{"compound": "YAgCuSi2", "space_group": "I-4m2", "method": "HSE06 hybrid DFT", "calculated band gap [eV]": 0.00}
{"compound": "B3N2P", "space_group": "I-4m2", "system": "at 12 GPa", "method": "DFT-LDA", "calculated band gap [eV]": 1.21}
{"compound": "Li5GaO4", "space_group": "P2/m, #10", "system": "in the Li5InO4 lattice", "method": "DD-r2SCANH", "calculated band gap [eV]": 6.23}
{"compound": "CsMg4PAs2", "space_group": "P4/mmm, #123", "method": "DD-RSH-CAM", "calculated band gap [eV]": 2.19}
{"compound": "Cd2Hg2ZnS5", "space_group": "R3m, #160", "system": "(0001) plane strained biaxially by +1.5%", "method": "DD-RSH-CAM", "calculated band gap [eV]": 1.44}
{"compound": "GaAl3As2PSb", "space_group": "Pm, #6", "system": "(001) plane strained biaxially by +0.5%", "method": "DFT (PBEsol)", "calculated band gap [eV]": 0.17}
{"compound": "AgCu2Al2", "space_group": "P3m1", "method": "MS2", "calculated band gap [eV]": 0.00}
{"compound": "ZrSnPtS6", "space_group": "P3m1, #156", "system": "strained +0.75% in shear between [11-20] and [1-100]", "method": "DD-RSH-CAM", "calculated band gap [eV]": 1.32}
{"compound": "Sr2AgAuPd2Si4", "space_group": "C222, #21", "method": "HSE06 hybrid DFT", "calculated band gap [eV]": 0.00}
{"compound": "CaAg2S2", "space_group": "I4/mmm, #139", "method": "HSE06 hybrid DFT", "calculated band gap [eV]": 1.37}
{"compound": "α-AgGaO2", "system": "(0001) plane strained biaxially by -2%", "method": "DFT (PBEsol)", "calculated band gap [eV]": 0.65, "measured": "unstrained AgGaO2 (R-3m): optical gap = 2.4 eV (powder, optical onset)"}
{"compound": "CaP2N4", "space_group": "Cc, #9", "method": "r2SCAN+D4", "calculated band gap [eV]": 4.08}